Simulation summary

intermetallic Li₂AuGa (110) (#216)
functional: r2SCAN
work function φ: 3.81 eV

Hf15Ti16CoAl16 (P-3m1)
functional: r2SCAN
modulus of rigidity: 74 GPa
Young's modulus (Y): 182 GPa

Sr16Co7Nb8SbO48 (C2/m)
functional: r²SCAN+U
ρ_calc: 5.71 g/cm³
formation energy with respect to competing phases: 3 meV atom⁻¹
D(EF): 0.04 per eV per atom

Ti₂S (titanium sulfide) (#58)
functional: a learned potential, at 300 K with vibrations, on a structure that the potential relaxed and DFT didn't
MLIP atomic volume at 300 K with phonon contributions: 14.71 Å³ per atom
experiment: volume = 14.72 Å³/atom (diffraction)